With LDA, we obtain for Mo4Mn (space group R-3m) (remark: not the ground state) a density of electronic states g(E) within roughly 0.2 eV on either side of the Fermi level of 1.092 states/eV per atom and a maximum site-projected spin moment of 0.001 μB.

Calculations on ordered Cd0.2Mg0.8S0.8Se0.2 (space group I-4m2) with SevenNet-0 (machine-learned potential) yield a min. optical phonon freq. at Γ (imag. as negative) of 54.17 1/cm.

With r2SCAN+D3(BJ), we obtain for Bi4O2S2TeSe (space group Cm) a d_avg (Bi site to first-shell neighbours) of 2.294 Å.

With GFN1-xTB (tight binding), we obtain for GeBi2Te4 (space group R-3m) (uniaxial [0001] strain of -1%) a V/N of 28.1 Å³ per atom. Experimentally, unstrained GeBi2Te4 (R-3m) has a volume of 29.61 Å³/atom (diffraction).